r2SCAN meta-GGA predicts that monoclinic Zr$_{2}$Ta intermetallic (C2/m, #12) has a volume per atom of 21.6 Å³/atom.
r2SCAN meta-GGA predicts that rhombohedral Sc$_{4}$C$_{2}$O (R$\bar{3}$m, #166) has a volume per atom of 14.5 Å³/atom.
r2SCAN meta-GGA predicts that rhombohedral cobalt gallium germanide (Co$_{4}$Ga$_{3}$Ge) (R3, #146) has a volume per atom of 12.2 Å³/atom.
r2SCAN meta-GGA gives AlB2-type MnB$_{2}$ a volume per atom of 7.9 Å³/atom. As measured, MnB2 (P6/mmm) has a volume of 7.93 Å³/atom (diffraction).
r2SCAN meta-GGA predicts that triclinic K$_{2}$AgClF$_{6}$ (P$\bar{1}$, #2) has a volume per atom of 19.4 Å³/atom.
r2SCAN+U+rVV10 predicts that KCuAuBr6 (P1) has a volume per atom of 31.3 Å³/atom.
r2SCAN meta-GGA predicts that tetragonal Co$_{3}$PtAl$_{4}$ intermetallic (P4/mmm, #123) has a volume per atom of 12.2 Å³/atom.
r2SCAN+rVV10 predicts that monoclinic Cs$_{2}$TlBi$_{2}$ intermetallic (C2/c, #15) has a volume per atom of 44.8 Å³/atom.
r2SCAN+rVV10 predicts that trigonal Mg$_{2}$In$_{2}$Se$_{4}$S (P$\bar{3}$m1, #164) has a volume per atom of 24.8 Å³/atom.
r2SCAN meta-GGA predicts that trigonal Pd$_{2}$GaAl$_{2}$ intermetallic (P$\bar{3}$m1, #164) has a volume per atom of 16.0 Å³/atom.
r2SCAN meta-GGA gives tetragonal ZrIr$_{4}$Zn$_{2}$Ga intermetallic (P4/mmm, #123) a volume per atom of 14.6 Å³/atom.
r2SCAN meta-GGA predicts that monoclinic potassium indium oxide (K$_{14}$In$_{4}$O$_{13}$) (P2$_{1}$/c, #14) has a volume per atom of 20.6 Å³/atom.
r2SCAN+rVV10 predicts that orthorhombic Ca$_{3}$AgBi$_{2}$ intermetallic (Pnma, #62) has a volume per atom of 30.0 Å³/atom.
r2SCAN+U predicts that monoclinic rubidium potassium uranium oxide (Rb$_{2}$KUO$_{4}$) (C2/m, #12) has a volume per atom of 18.6 Å³/atom.
r2SCAN+rVV10 predicts that C17H22O5S (P1) has a volume per atom of 8.7 Å³/atom. As measured, it has a volume of 9.11 Å³/atom (100 K, diffraction).
r2SCAN meta-GGA gives orthorhombic Tb$_{3}$Ir$_{3}$Ga$_{8}$ intermetallic (Immm, #71) a volume per atom of 17.9 Å³/atom.
r2SCAN meta-GGA predicts that LaRhPdP2 (P4/nmm) has a volume per atom of 17.5 Å³/atom.
r2SCAN meta-GGA gives orthorhombic barium lanthanum niobium oxide (Ba$_{4}$LaNb$_{3}$O$_{12}$) (Fmm2, #42) a volume per atom of 15.2 Å³/atom.
r2SCAN meta-GGA predicts that hexagonal CaY$_{5}$Al$_{3}$ intermetallic (P6$_{3}$/mcm, #193) has a volume per atom of 26.9 Å³/atom.
r2SCAN meta-GGA gives orthorhombic NbCrCo intermetallic (Imma, #74) a volume per atom of 13.4 Å³/atom.
r2SCAN+U+rVV10 predicts that monoclinic cesium cobalt ruthenium chloride (CsCoRuCl$_{6}$) (C2, #5) has a volume per atom of 29.0 Å³/atom.
r2SCAN meta-GGA gives CaMg₂MnH₈ (No. 164) a volume per atom of 9.1 Å³/atom.
r2SCAN meta-GGA predicts that Li₂Y₂US₆ (No. 12) has a volume per atom of 22.8 Å³/atom.
r2SCAN meta-GGA predicts that tetragonal palladium bismuth antimonide (Pd$_{12}$Bi$_{3}$Sb) (P4/mmm, #123) has a volume per atom of 17.0 Å³/atom.